Computed values

According to GLLB-SC, GeSi3 (P-4m2) (at 2 GPa) has a calculated bandgap of 0.60 eV. At the MACE-MPA-0 (machine-learned potential) level, Mg2CdIr9 (Imm2, No. 44) shows a Voigt–Reuss–Hill shear modulus of 94.00 GPa, a modulus of elasticity (Hill average) of 249.2 GPa, a Γ-point frequency of the computational cell's topmost phonon branch of 325.7 cm-1, an enthalpy of mixing ΔH_mix from the Imm2 end members MgIr3 and CdIr3 of -1.629 meV/atom, a Poisson's ratio (Hill) of 0.326 and a polycrystalline longitudinal sound velocity of 4.555 km s⁻¹. At the PBEsol level, CaZn2P2 (P-3m1, No. 164) (-1.5% biaxial strain in the (0001) plane) shows a calculated bandgap of 0.73 eV. According to r2SCAN, YAgGa2Al (I-4m2, No. 119) has an enthalpy of formation of -0.51 eV per atom. According to LAK, KZnP (P63/mmc) has a calculated bandgap of 1.56 eV. According to rSCAN, LaLuS2 (R3m, No. 160) has an enthalpy of formation of -2.24 eV per atom. According to r2SCAN, BaYSe2F (P4/mmm, No. 123) (-2% biaxial strain in the (001) plane) has a strain perpendicular to the (001) plane of 0.491 %. At the GW (G₀W₀@HSE06) level, wurtzite BeO (P63mc) (+1% uniaxial strain along [1-100]) shows a calculated E_g^dir of 11.13 eV. In experiments on unstrained BeO (P63mc), the band gap is 10.6 eV. At the WC level, WCoRu (Imm2) shows a magnetic moment of 0.42 μB per atom. According to LDA, CuAl (Pm-3m, No. 221) (+2.4% biaxial strain in the (001) plane, other dimensions held) (remark: without LO-TO splitting) has an ω_max(Γ) of 231 cm-1. According to TPSS, HfZrMo4 (F-43m, No. 216) has a cell volume per atom of 18.0 Å^3/atom. At the LAK level, Zr2CuAs4 (P-4m2, No. 115) (remark: doubtful: it includes the strain energy of another functional's geometry) shows an enthalpy of formation of -0.68 eV per atom. At the r2SCAN level, Mg5ZnO6 (P-3m1, No. 164) (+2.25% biaxial strain in the (0001) plane) shows a cell volume per atom of 9.7 Å^3/atom. According to PBEsol, CsVSe2 (C2/c) has a B_0 of 18 GPa. According to HSE06, NaK2Cl3 (I4/mmm) has a cell volume per atom of 29.1 Å^3/atom. According to PBEsol, Sc2AsO (R-3m, No. 166) has a mean density of states in a window of roughly ±0.2 eV centred on E_F of 0.439 states/eV per atom, a ⟨v_F⟩ of 4.288 10⁵ m/s, a Voigt–Reuss–Hill shear modulus of 67.31 GPa, a modulus of elasticity (Hill average) of 170.8 GPa, a second-order elastic constant C11 of 185.9 GPa and a second-order elastic constant C12 of 83.61 GPa. At the r2SCAN level, Cs2Ag2ZnHgSe4 (C222, No. 21) (remark: doubtful: the cell and its end members may not have kept one structure) shows an enthalpy of mixing ΔH_mix from the I-4m2 end members CsAgHgSe2 and CsAgZnSe2 of -11.06 meV/atom. According to rigid-ion Morse (force field), NiCr2SnO6 (R3) (remark: without LO-TO splitting) has an ω_max(Γ) of 805 cm-1. According to r2SCAN, Ba4PtPd (C2/m, No. 12) (remark: without LO-TO splitting) has an ω_max(Γ) of 103 cm-1. According to CAM-B3LYP, AgBiF4 (I41/amd, No. 141) (+2.4% biaxial strain in the (001) plane, other dimensions held) has a minimum optical phonon frequency ω_min at the Γ point (imaginary modes negative) of -89.70 cm-1. According to MACE-MPA-0 (machine-learned potential), Ag2PbBr4 (C2/m, No. 12) (remark: doubtful: the cell is unstable against strain in DFT) has a B_0 of 14 GPa. At the HSE06+D3 level, trigonal Se (-0.75% biaxial strain in the (10-10) plane) shows a calculated E_g^dir of 2.480 eV. Measurements on unstrained Se (P3221) find a smallest direct gap of 1.95 eV (at an unstated temperature). At the PBEsol0+SOC level, LiSc2NbO6 (R3) (+1.5% biaxial strain in the (0001) plane) (remark: without LO-TO splitting) shows an ω_max(Γ) of 748 cm-1. At the PBEsol level, TaCo3 (Fmmm) (remark: doubtful: it relaxed to a cell whose proportions differ from the given one's by over 8%) shows a mean density of states in a window of roughly ±0.4 eV centred on E_F of 1.209 states/eV per atom, a spin polarization near the Fermi level of -28.43 % and a maximum atom-resolved spin moment of 0.907 μ_B. At the PBEsol level, Sr3Ti2GeO9 (P-3m1, No. 164) shows an enthalpy of formation of -2.97 eV per atom. At the PET-OMat-S (machine-learned potential) level, TiNi5P (P4/mmm) shows a minimum optical phonon frequency ω_min at the Γ point (imaginary modes negative) of 149.8 cm-1. At the HSE06 level, Mg2ScPd2 (C2/m) (+0.8% uniaxial strain along [001]) shows an energy difference ΔE with respect to the unstrained lattice of 0.100 meV/atom and a uniaxial tensile stress (negative in compression) of 0.070 GPa. According to vdW-DF-cx, CdBeSSe (P3m1, No. 156) has a cell volume per atom of 20.9 Å^3/atom. According to LDA, Sn2SiC3 (Imm2, No. 44) has an enthalpy of formation of 0.47 eV per atom. At the MS-B86bl level, TiAgZnAl (Pmmm, No. 47) (remark: doubtful: it includes the strain energy of another functional's geometry) shows an enthalpy of formation of -0.22 eV per atom. At the HSE06 level, tetragonal scheelite LuNbO4 shows a calculated bandgap of 5.49 eV. At the r2SCAN level, Sr2YAgS4 (P2/m, No. 10) (on the lattice of Sr2YAgSe4) (remark: without LO-TO splitting) shows an ω_max(Γ) of 250 cm-1.